[PET-MAD-S 1.6 (machine-learned potential)] ZrRuSi (P-62m), +1% biaxial strain in the (11-20) plane: energy relative to the unstrained cell = 3.315 meV/atom, mean in-plane stress, positive in tension = 3.227 GPa
[LDA] AlGaO3 (R3c, no. 161), +1% uniaxial strain along [0001]: mean electron mass = 0.35 m_e
[PBE] Hf2ZrGeO8 (Pmm2, no. 25): energy of formation = -2.82 eV/atom
[PET-OMat-S (machine-learned potential)] PdMg4 (Ccce, no. 68) (remark: without LO-TO splitting): top optical phonon = 257 cm-1
[MACE-MPA-0 (machine-learned potential)] MnCO3 (R-3c, no. 167), at 5 GPa: volume = 10.5 Å³/atom; vs experiment: MnCO3 (R-3c) at ambient pressure: volume 10.32 Å³/atom (diffraction)
[MACE-MPA-0 (machine-learned potential)] AlInGa2O6 (P-3m1), -0.75% biaxial strain in the (10-10) plane: volume = 10.9 Å³/atom
[PBE+D3(BJ)] In4Te2SeS (P3m1, no. 156), -1% uniaxial strain along [11-20]: lattice constant a = 4.142 Å, lattice constant c = 16.78 Å, density = 5.534 g/cm³, mean distance to the nearest neighbour = 2.711 Å, shortest distance from Te to its first shell of neighbours = 2.806 Å, longest distance from Te to its first shell of neighbours = 2.812 Å
[PBE+D3(BJ)] Mo4SeTe7 (Pm, no. 6): energy of formation = -0.27 eV/atom
[PBE] CdF2, 2D form: mean distance to the nearest neighbour = 2.277 Å, height between the outermost atoms = 2.002 Å, lattice constant a = 3.542 Å, mean distance from the F site to its 3 nearest neighbours = 2.277 Å
[PBE] ScSb3Se3Te3 (Cm, no. 8), at 3 GPa (remark: doubtful: the gap is so narrow that the bands may be inverted): mean electron mass = 0.23 m_e
[PBE+D3(BJ)] SbNbP2Cl2 (P-6m2, no. 187), at 0.5 GPa: volume = 23.3 Å³/atom
[LDA] wurtzite BN, +3% uniaxial strain along [0001], other dimensions held: mean distance to the nearest neighbour = 1.553 Å, shortest distance from B to its first shell of neighbours = 1.553 Å, longest distance from B to its first shell of neighbours = 1.613 Å
[PBE] CuAu-ordered InGaP2 (P-4m2): calculated band gap = 0.99 eV; vs experiment: Ga0.5In0.5P (alloy, F-43m): band gap 1.9 eV (298 K, direct, random alloy (disordered Ga/In))
[PET-OMat-S (machine-learned potential)] Ta3Ge2Si4 (C2, no. 5), -2% uniaxial strain along [100]: energy relative to the unstrained cell = 5.489 meV/atom, uniaxial stress, positive in tension = -5.961 GPa
[SevenNet-l3i5 (machine-learned potential)] ScPb2TaO6 (P4/mmm, no. 123), started as P4/mmm (remark: without LO-TO splitting): top optical phonon = 728 cm-1; vs experiment: ScPb2TaO6 (Fm-3m): highest zone-centre phonon 830 cm⁻¹ (Raman scattering)
[PBE] ScCuOTe (Pmm2, no. 25): energy of formation = -1.38 eV/atom
[HSE06] wurtzite InN (P63mc): calculated band gap = 0.57 eV; vs experiment: band gap 0.7 eV (300 K, direct)
[r²SCAN] PbSnSTe (Pmmn, no. 59), +2.4% uniaxial strain along [001] (remark: without LO-TO splitting): top optical phonon = 175 cm-1
[rev-vdW-DF2] FeZnTe2 (P-4m2, no. 115): largest spin moment on one atom = 2.693 μB
[rVV10] WMo3S3Te5 (Cm), +3.6% shear strain between [010] and [001]: hole mass (harmonic mean over directions) = 1.899 m_e, energy relative to the unstrained cell = 5.108 meV/atom, shear stress = 1.925 GPa
[r²SCAN] CsNbO3 (Amm2, no. 38): hole mass (harmonic mean over directions) = 2.687 m_e
[MACE-MPA-0+D3(BJ) (machine-learned potential)] LaLuO3 (P3m1, no. 156), +2% biaxial strain in the (0001) plane: volume = 14.5 Å³/atom
[PBE] ZnSnO3 (R-3), on the lattice of ZnGeO3: calculated band gap = 2.22 eV; vs experiment: unstrained ZnSnO3 (R-3): optical gap 3.7 eV (at an unstated temperature, by optical absorption)
[PET-OMat-S (machine-learned potential)] LiMgPdSn (F-43m): volume = 17.2 Å³/atom; vs experiment: volume 16.54 Å³/atom (diffraction)
[HSE06@PBE] BaSr2Hf3O9 (P-3m1, no. 164): calculated smallest direct gap = 5.752 eV
[PBEsol] Nb2PtNiSi2 (P21/m): energy of formation = -0.84 eV/atom
[SevenNet-0 (machine-learned potential)] TaNbCo6 (P-6m2, no. 187), +3.6% uniaxial strain along [1-100]: volume = 12.1 Å³/atom
[PET-OMat-S (machine-learned potential)] CoNiGe2Si2 (R-3m), +1.12% shear strain between [1-100] and [0001]: energy relative to the unstrained cell = 0.230 meV/atom, shear stress = 0.455 GPa
[r²SCAN] Na2Cr2O3F2 (C2/m, no. 12): largest spin moment on one atom = 2.850 μB
[PBE] Al3In2N5 (R-3m), on the lattice of Sc3In2N5: mean distance to the nearest neighbour = 2.254 Å, mean distance from the Al site to its 6 nearest neighbours = 2.220 Å
[LDA] SnSSe, sheet (remark: doubtful): ionization energy = 6.14 eV
[PBEsol] HfZr2SiO8 (Amm2), on the lattice of HfZr2TiO8: calculated band gap = 3.21 eV